How well do first-principles methods describe EuCu5 (P6/mmm)?

Band gap
- calculated, r²SCAN: 0.00 eV
- experiment: 0 eV (metallic, no gap)